Formula; Symmetry; System; Functional; V/N [Å3/atom]; measured
Na₂SbNbO₆; R3̄; -; PBEsol; 11.7; -
SrZrO3; Pm-3m; at 5 GPa; PBEsol; 13.6; SrZrO3 (Pnma) at ambient pressure: volume 13.79 Å³/atom (diffraction)
KCdNiF₆; Imma; -; PBE+U; 14.8; -
TiNb₂MoN₄; P3m1; (112̄0) plane strained biaxially by +1%; r2SCAN; 10.5; -